Within PET-MAD-S 1.6 (machine-learned potential), Al4AsSbBi2 [P2/m] is found to have a volume per atom of 23 Å³/atom.

NiAs-type scandium monotelluride [P63/mmc] was studied in HSE, where its volume per atom equals 25 Å³/atom.

Within r²SCAN, rhombohedral Pb2ZnSn2S5 [R-3m] is found to have a volume per atom of 24 Å³/atom.

Within DFT-LDA, rhombohedral Ga4AsSb3 [R3m] is found to have a volume per atom of 26 Å³/atom.

Within r2SCAN+SOC, TaV3CN [Imm2] is found to have a volume per atom of 12 Å³/atom.

Ru2CuAl3 [Cmmm] (at 5 GPa) was studied in SOGGA, where its volume per atom equals 13 Å³/atom.

orthorhombic SnO (tin(II) oxide) [Pca21] was studied in DFT-LDA, where its volume per atom equals 18 Å³/atom. Measurements on SnO (P4/nmm) find a volume of 18.13 Å³/atom (296 K, diffraction).

monoclinic Sr2SnSiGe [Pm] was studied in PET-MAD-S 1.6 (machine-learned potential), where its volume per atom equals 28 Å³/atom.

Within GGA-PBEsol, orthorhombic Pt3Pd3Ag3In2Ga [Cmm2] is found to have a volume per atom of 16 Å³/atom.

PtIr2Cu3 [P-6m2] (+2.25% biaxial strain in the (0001) plane) was studied in r2SCAN-L, where its volume per atom equals 14 Å³/atom.

Within CHGNet 0.3.0 (machine-learned potential), rhombohedral NbAgCo3Ni [R3m] ((0001) plane strained biaxially by +0.75%) is found to have a volume per atom of 13 Å³/atom.

tetragonal Ta2CrCo [I4/mmm] was studied in MACE-MPA-0 (machine-learned potential), where its volume per atom equals 15 Å³/atom.

Within r2SCAN+SOC, rhombohedral InGa3P3Sb [R3m] ((0001) plane strained biaxially by +1%) is found to have a volume per atom of 24 Å³/atom.

Within GGA-PBEsol, tetragonal Fe2CoNiPd4P4 [I-42m] is found to have a volume per atom of 12 Å³/atom.

tetragonal ScIrRhAl [I-4m2] was studied in r²SCAN, where its volume per atom equals 15 Å³/atom.

rhombohedral BaRhZn2 [R-3m] was studied in BEEF-vdW, where its volume per atom equals 24 Å³/atom.

monoclinic HgZn2CdTe4 [Pm] was studied in PET-MAD-S 1.6 (machine-learned potential), where its volume per atom equals 32 Å³/atom.

Within GFN1-xTB (tight binding), trigonal In6P4AsSb [P3m1] is found to have a volume per atom of 28 Å³/atom.

Within r2SCAN+D3(BJ), wurtzite indium monophosphide is found to have a volume per atom of 25 Å³/atom. Experiment gives InP (F-43m) a volume of 25.03 Å³/atom (diffraction).

monoclinic Sc2InAlGaN5 [Cm] was studied in PET-MAD-S 1.6 (machine-learned potential), where its volume per atom equals 11 Å³/atom.

Within r²SCAN, monoclinic Sn2Se5 [C2/m] is found to have a volume per atom of 30 Å³/atom.

Within r²SCAN, orthorhombic Cu2TiTe3 [Imm2] is found to have a volume per atom of 27 Å³/atom. In the lab, Cu2TiTe3 (C2/m) shows a volume of 23.34 Å³/atom (diffraction).

SrPbCu2Sb2 [P-3m1] was studied in PET-OMat-S (machine-learned potential), where its volume per atom equals 26 Å³/atom.

orthorhombic CaAl [Cmcm] was studied in r²SCAN (remark: doubtful: it relaxed to a cell whose proportions differ from the given one's by over 8%), where its volume per atom equals 28 Å³/atom.